HSE06+D3(BJ) run on Y2In2Se3S3 (Cm) finished: volume per atom = 26 Å³/atom
optB88-vdW run on TaNb2Au6In3 (Cmmm) finished: average DOS within approximately ±0.4 eV of the Fermi level = 0.469 states/eV per atom
PBEsol on HSE06 bands + spin-orbit coupling run on wurtzite BP, under biaxial strain of -3% in the (0001) plane finished: p-type carrier mobility at room temperature, perpendicular to the plane of applied strain = 1577 cm2/V·s [experiment: unstrained BP (sphalerite, low-temperature, F-43m): hole mobility 70 cm²/(V s) (298 K)]
RPA@r2SCAN run on MgZnHfO4 (Cm) finished: formation energy referenced to the C2/m phases of Zn2HfO4 and Mg2HfO4 = 4.127 meV per atom
r2SCANh run on NaLa2FeO6 (R-3) finished: computed electronic band gap = 2.5 eV
HSE06 run on SrClBr (R-3m), lattice fixed to that of BaClBr finished: lowest Γ-point phonon frequency excluding acoustic modes (imaginary reported as negative) = 44.16 cm⁻¹
HISS run on monoclinic wolframite-type CuWO4 (P2/c) (remark: not the ground state; doubtful) finished: computed electronic band gap = 4.1 eV [experiment: CuWO4 (triclinic, wolframite-related, P-1): band gap 2.3 eV (300 K, optical absorption)]
SCAN+rVV10 run on CaZnOS (P63mc), under uniaxial strain of -1.5% in the [11-20] direction finished: volume per atom = 17 Å³/atom
PET-MAD-S 1.6 (machine-learned potential) run on CaLaIr (P3m1) finished: second-order elastic constant C44 = 7.34 GPa, VRH Poisson's ratio = 0.326, polycrystalline longitudinal sound velocity = 2.528 km/s, transverse acoustic velocity vT in polycrystalline form = 1.283 km/s, Debye characteristic temperature from elastic data = 132.9 K
AM05 run on Be2Zn3Se5 (R3m) finished: computed electronic band gap = 1.9 eV
PET-OMAD-S (machine-learned potential) run on Sc2SiGe (Amm2), sheared by +1.12% between the [010] and [001] axes finished: strain energy per atom = 0.379 meV per atom, tangential stress = 0.601 GPa
LDA run on Mg2CdZn3O6 (P3m1), +0.8% biaxial strain in the (10-10) plane finished: computed electronic band gap = 1.3 eV
rev-vdW-DF2 run on TaIrGe (F-43m) (remark: without LO-TO splitting) finished: highest phonon wavenumber at q = 0 (without LO–TO splitting) = 204 cm⁻¹
PET-OMat-S (machine-learned potential) run on CuAgCdSnS2Te2 (C2) finished: GH = 15.50 GPa, aggregate Young's modulus Y (VRH) = 41.74 GPa, VRH Poisson's ratio = 0.347, polycrystalline longitudinal sound velocity = 3.504 km/s, transverse acoustic velocity vT in polycrystalline form = 1.697 km/s, Debye characteristic temperature from elastic data = 187.3 K
PET-OMAD-S (machine-learned potential) run on Cs2AgRhCl6 (P-3m1), -2% biaxial strain in the (10-10) plane finished: strain energy per atom = 1.631 meV per atom, average in-plane normal stress (+ tensile, − compressive) = -0.501 GPa
B3LYP run on Ag2ZnGeS4 (I-42m) finished: computed electronic band gap = 2.0 eV [experiment: band gap 2.5 eV (tetragonal)]
WC run on Ba2AlNbO6 (Fm-3m), +2% uniaxial strain along [111] finished: computed smallest valence-to-conduction band gap at the same k-point = 2.968 eV
LAK run on AlBN2 (R3m), at p = 1.5 GPa finished: volume per atom = 8 Å³/atom
PBEsol+D3 run on cinnabar (HgS) (P3221), under biaxial strain of -0.8% in the (11-20) plane finished: volume per atom = 20 Å³/atom [experiment: unstrained HgS (P3221): volume 23.55 Å³/atom (diffraction)]
PBEsol run on MgAlB4 (P6/mmm), (1,1) superlattice finished: ρλ product along [001] = 16.61 10⁻¹⁶ Ω m²
PET-MAD-S 1.6 (machine-learned potential) run on Y2SbTe (R3m) finished: volume per atom = 30 Å³/atom
PBEsol run on Ti3RhNi2 (P4/mmm) finished: average DOS within approximately ±0.2 eV of the Fermi level = 1.267 states/eV per atom
r²SCAN run on BaAu2Sb2 (P21/m) finished: lowest Γ-point phonon frequency excluding acoustic modes (imaginary reported as negative) = 33.41 cm⁻¹
LDA run on Sn2Sb2Te5 (P-3m1) (remark: without LO-TO splitting) finished: highest phonon wavenumber at q = 0 (without LO–TO splitting) = 161 cm⁻¹
r²SCAN run on InAl2As2Sb (Pm) finished: a = 7.325 Å, unit cell dimension b = 4.213 Å, c = 10.33 Å, theoretical density = 4.588 g/cm^3, mean nearest-neighbour distance = 2.540 Å, lattice parameter β (conventional cell) = 90.35 °
vdW-DF run on Mg2PH (R-3m) finished: E_f = -0.6 eV per atom
LDA run on Sr4Br3Cl5 (Pm) finished: volume per atom = 29 Å³/atom
PBEsol run on BSiPN4 (R3) finished: second-order elastic constant C13 = 110.5 GPa, second-order elastic constant C33 = 356.6 GPa, second-order elastic constant C44 = 36.61 GPa, VRH Poisson's ratio = 0.320, polycrystalline longitudinal sound velocity = 11.42 km/s, transverse acoustic velocity vT in polycrystalline form = 5.873 km/s
LDA run on CaCdZnTe2Se (C2) finished: harmonic mean of the directional hole effective masses = 0.954 m_e
HSE06 run on AgNi2Si (I4/mcm) finished: average DOS within approximately ±0.4 eV of the Fermi level = 0.280 states/eV per atom
PBEsol run on CdMg2Se2Te (Cmc21) finished: transverse acoustic velocity vT in polycrystalline form = 1.784 km/s, Debye characteristic temperature from elastic data = 195.1 K
HSE06 run on SrC2 (C2/m) finished: volume per atom = 19 Å³/atom [experiment: SrC2 (I4/mmm): volume 19.09 Å³/atom (diffraction)]